Calculated properties

We ran LAK on the (010) face of Sc2LuN3 (Immm) (4.6 Å thick layer) and found that its calculated smallest direct gap is 1.096 eV.

We ran PBEsol on the (010) surface of VSn2 (Fddd) (7.1 Å film) and found that its work function φ is 4.25 eV.

We ran PBE on the (10-10) surface of Fe2P-type Pt2Ge (P-62m) (17.6 Å film) (remark: doubtful: it includes the strain energy of another functional's geometry) and found that its surface energy σ is 1.32 J m-2.

We ran r²SCAN on Te incorporated on the Sb sublattice (Te_Sb) (site 2 of 6) in GaIn2Sb3 (Pm) (substituted fraction x = 1/12) and found that its lattice parameter a is 7.913 Å, its lattice constant b is 4.562 Å, its lattice parameter c is 11.16 Å, its mean distance between the dopant and its 4 nearest neighbours is 2.908 Å and its relative change in volume per atom is 1.486 %.

We ran PBEsol on spinel Ga2ZnO4 (Fd-3m) and found that its calculated widest band gap in the vicinity of the Fermi level is 2.469 eV and its calculated energy gap between occupied and unoccupied states is 2.469 eV.

We ran PET-OMAD-S (machine-learned potential) on CaBa5LiNaN2 (Amm2) and found that its heat of formation is -0.33 eV per atom.

When ZrHf3N4 (Pm-3m) is calculated with MS2, the density of electronic states g(E) within roughly 0.4 eV on either side of the Fermi level is 0.299 states/eV per atom and the ΔH_mix relative to ZrN (Fm-3m) and HfN (Fm-3m) is 4.090 meV/atom.

When HfZrC2 (R-3m) is calculated with PBEsol, the density of electronic states g(E) within roughly 0.2 eV on either side of the Fermi level is 0.149 states/eV per atom.

When CdNiSb4 (P21/c) is calculated with LDA (VWN), the density of electronic states g(E) within roughly 0.4 eV on either side of the Fermi level is 0.559 states/eV per atom.

When YNbPd (I4mm) is calculated with LDA, the calculated energy gap is 0.00 eV.

Experimentally, GaSb (zinc blende, F-43m) has an electron affinity of 4.06 eV. When the (10-10) face of 2H-GaSb (14.9 Å thick layer) is calculated with HSE06, the E_vac − E_CBM is 3.77 eV.

When Pd4Te7S (R3) is calculated with PBE (remark: doubtful: the cell and its end members may not have kept one structure), the ΔH_mix relative to PdTe2 (Pa-3) and PdS2 (Pa-3) is 30.12 meV/atom.

We ran PBE on the (11-20) surface of SnSi3 (P3m1) (8.1 Å film, hydrogen-capped) and found that its IP is 4.78 eV.

When the (11-20) face of Al2Ga2N3P (P3m1) (8.3 Å thick layer) is calculated with LDA (remark: doubtful: it includes the strain energy of another functional's geometry), the surface energy σ is 1.05 J m-2.

When Sn8Ge4Pb3Si (P3m1) is calculated with PET-OMAD-S (machine-learned potential), the Hill-averaged shear modulus GH is 17.97 GPa, the E_VRH is 47.28 GPa, the single-crystal elastic constant C11 is 67.31 GPa, the single-crystal elastic constant C12 is 32.93 GPa, the single-crystal elastic constant C13 is 26.17 GPa and the single-crystal elastic constant C33 is 80.44 GPa.

We ran PET-MAD-S 1.6 (machine-learned potential) on the (111) surface of vacancy-ordered double perovskite Cs2PbCl6 (Fm-3m) (18.8 Å film) and found that its surface energy σ is 0.09 J m-2.

When the (100) face of PdBa2O3 (Immm) (7.7 Å thick layer) is calculated with PBEsol, the work function φ is 1.72 eV.

We ran PBEsol on the (001) face of ZrHfO4 (P21/c) (8.1 Å thick layer) and found that its E_vac − E_CBM is 3.15 eV.

We ran PBEsol on a neutral Li interstitial in YSc5N6 (C2/m) (24-atom cell, from the pure elements) (remark: doubtful: it includes the strain energy of another functional's geometry) and found that its formation energy E_f is 2.43 eV.

When a sheet of Pb3GeSe4 is calculated with PBE, the avg. NN distance rNN is 2.731 Å, the thickness excluding van der Waals radii is 2.917 Å, the lattice parameter a is 8.900 Å, the lattice constant b is 17.19 Å, the avg. distance from Ge to its 3 NNs is 2.652 Å and the avg. distance from Pb to its 3 NNs is 2.930 Å.

When the (001) face of CuAl2 (C2/m) (18.0 Å thick layer) is calculated with PBEsol, the work function φ is 4.44 eV.

We ran PBE on Si2SnGe (P-4m2) and found that its ΘD (elastic) is 365.3 K.

Experimentally, GeSe (Pnma) has a band gap of 1.26 eV (nanostructure, 4 layers, diffuse reflectance). We ran r²SCAN on a sheet of orthorhombic GeSe (3-layer) and found that its calculated energy gap is 1.11 eV.

We ran HSE06@PBE on a sheet of PbSnO2 (P4mm) (1 layer) (remark: doubtful) and found that its E_vac − E_CBM is 2.88 eV.